Computed values

Calculations on ordered AlP$_{0.75}$As$_{0.25}$ (No. 115) (ε$_{biax}$ = -1% in the (001) plane) with MACE-MPA-0 (machine-learned potential) yield an average volume per atom of 21.1 Å^3/atom.

Calculations on half-Heusler HfPdSn (No. 216) (0.5 GPa) with r2SCAN meta-GGA yield an average volume per atom of 20.9 Å^3/atom. Experiment gives HfPdSn (F-43m) at ambient pressure a volume of 20.83 Å³/atom (diffraction).

Calculations on RbAlIn$_{2}$I$_{6}$ (No. 146) with r2SCAN meta-GGA yield an average volume per atom of 44.6 Å^3/atom.

Calculations on PbPO2Br (I4mm) with SCAN yield an average volume per atom of 17.3 Å^3/atom.

Calculations on orthorhombic tantalum(V) nitride with r2SCAN meta-GGA yield an average volume per atom of 12.8 Å^3/atom. When Ta3N5 (Cmcm) is measured, the volume is 12.82 Å³/atom (diffraction).

Calculations on barium gallate (No. 4) with SevenNet-0+D3(BJ) (machine-learned potential) yield an average volume per atom of 16.0 Å^3/atom.

With MACE-MPA-0 (machine-learned potential), we obtain for ordered Cs$_{0.5}$K$_{0.5}$LiSnS$_{2}$ (No. 8) an average volume per atom of 29.3 Å^3/atom.

With PET-OMat-S (machine-learned potential), we obtain for Sc$_{3}$In$_{3}$GaN$_{7}$ (No. 160) (ε$_{biax}$ = +1% in the (0001) plane) an average volume per atom of 12.1 Å^3/atom.